At the r²SCAN level, CuKP (space group P6<sub>3</sub>/mmc) shows a calculated E<sub>gap</sub> of 0.00 eV.
At the PBE level, HoTl (space group P4/mmm) (remark: 4f moments left out) shows a net magnetization of 0.00 Bohr magnetons per atom.
At the r²SCAN+D3 level, (SBrF2)(BF4) (space group Cm) shows an E<sub>f</sub> of -2.08 eV/atom.
According to HSE06, AlFO (space group Pmmn) has a calculated E<sub>gap</sub> of 7.72 eV.
At the r²SCAN level, Mo2MnB4 (space group Immm) shows an E<sub>f</sub> of -0.38 eV/atom.
According to r²SCAN, AlCGdLu<sub>2</sub> (space group P4/mmm) has a calculated E<sub>gap</sub> of 0.00 eV.
At the a learned potential, on a structure that the potential relaxed and DFT didn't level, CoGe<sub>2</sub>Li (space group Cmcm) shows a MLIP-relaxed volume (no DFT relaxation) of 14.33 Å3/atom, an E<sub>f</sub> (MLIP energy and geometry, not DFT-relaxed) of -0.205 eV/atom and a MLIP energy above competing phases (MLIP-relaxed structure, no DFT relaxation) of 64 meV atom⁻¹.
According to r²SCAN, Be<sub>6</sub>N<sub>9</sub>Nb<sub>2</sub>V (space group Cm) has a calculated smallest direct gap of 2.30 eV.
At the r²SCAN level, Mn3Co3B2C (space group P-6) shows a ρ<sub>calc</sub> of 7.49 g cm⁻³, a cohesive energy E<sub>c</sub> of 5.10 eV/atom and a DOS(E<sub>F</sub>) of 0.27 per eV per atom.
According to r²SCAN, Fe<sub>3</sub>Ga<sub>2</sub>Ir<sub>3</sub> (space group P-4m2) has a net magnetization of 1.22 Bohr magnetons per atom.
At the HSE06 level, α-H<sub>2</sub>NNa shows a calculated E<sub>gap</sub> of 3.32 eV.
According to r²SCAN, CeNiGe (space group P63/mmc) has an atomic volume of 19.2 Å3/atom. Experimentally, CeNiGe (Pnma) has a volume of 18.83 Å³/atom (diffraction).